DFT results

MoP2O6 in #15
functional: r2SCAN+U
remark: the magnetic order is undecided
magnetic moment: 0.33 μB per atom

Al2In2Ti6N3 in #166, (0001) surface
functional: r²SCAN
surface energy γ: 0.67 J/m²

BeAg2SiTe4 in #82
functional: r2SCAN+rVV10
average volume per atom: 27.6 Å³ per atom

Bi2MnHo6 in #189
functional: r²SCAN
remark: 4f moments left out
magnetic moment: 0.12 μB per atom

FeMgLaSrO6 in #146
functional: HSE06
calculated energy gap: 2.26 eV

Bi4As2S3 in #164
functional: r2SCAN+rVV10
bulk modulus B_0: 44 GPa

Rh6Na11KF36 in #143, (2-1-11) surface
functional: r²SCAN
remark: may be polar
surface energy γ: 0.30 J/m²

CdYKSeS2 in #160
functional: r2SCAN+rVV10
average volume per atom: 26.5 Å³ per atom

WCuCsS4 in #82
functional: HSE06+D3
magnetic moment: 0.00 μB per atom

ScLuBa2H2O4 in #152
functional: an estimate of Ce³⁺'s light (PBEsol ΔSCF and a learned potential's force constants, scaled to measurement)
estimated Ce³⁺ 5d→4f emission energy: 1.76 eV

In7GaS8 in Pm, (102) surface
functional: r2SCAN+rVV10
surface energy γ: 0.72 J/m²

MoO3 in I23
functional: r²SCAN
magnetic moment: 0.00 μB per atom

TaAlPbBaO6 in #216
functional: DD-r2SCANH with spin-orbit coupling
calculated energy gap: 4.93 eV

Ta3Y8PbO21 in #5, (001) surface
functional: r²SCAN
remark: may be polar
surface energy γ: 1.24 J/m²

garnet-type Cr2Li3Na3F12
functional: r2SCAN+U
shear modulus μ: 26 GPa
tensile modulus: 67 GPa

Ga4Cr in #229, (411) surface, spin-unpolarized
functional: r²SCAN
surface energy γ: 1.71 J/m²

Cu2ZrSe3 in C2/m
functional: HSE06
calculated direct band gap: 1.32 eV

Ga10Si2O19 in #36
functional: r²SCAN
bulk modulus B_0: 128 GPa

B2AsP in #115, (112) surface
functional: r2SCAN+rVV10
surface energy γ: 2.00 J/m²

Li8Ba3Ca3Si4N12 in C2/m
functional: r2SCAN+rVV10
ΔE_f: -1.11 eV per atom

SrSiN2 in #14, (100) surface
functional: r²SCAN
adsorption energy of intact H2 (r²SCAN): -0.10 eV

Bi8Ge3O18 in #1
functional: HSE06
calculated energy gap: 3.63 eV

Zr8GeSi7 in #6
functional: PBEsol
average volume per atom: 17.4 Å³ per atom

GaAgBa2O4 in #123
functional: HSE06
calculated energy gap: 2.67 eV

PdOsEr2 in #225
functional: r²SCAN
mass density: 13.44 g/cm3
signed distance to the hull of all other phases (positive above): 31 meV atom⁻¹
DOS at E_F: 0.31 per eV per atom

Li3In3SiTe4Se4 in P-4, (101) surface
functional: r2SCAN+rVV10
surface energy γ: 0.45 J/m²

BeB12H12 in #140
functional: r²SCAN
ΔE_f: -0.21 eV per atom

TiSiSe in #129
functional: r2SCAN+rVV10
mass density: 5.28 g/cm3
signed distance to the hull of all other phases (positive above): -11 meV atom⁻¹
atomization energy per atom: 5.12 eV per atom
DOS at E_F: 0.13 per eV per atom

HfSi5N8 in #12
functional: r²SCAN
bulk modulus B_0: 235 GPa

Ta2Sb in #129
functional: r2SCAN+rVV10
ΔE_f: -0.12 eV per atom

Ba4Ca8H21F3 in P-62m, (10-10) surface
functional: r²SCAN
surface energy γ: 0.46 J/m²

VMnFeSi in F-43m
functional: r2SCANh
ΔE_f: -0.20 eV per atom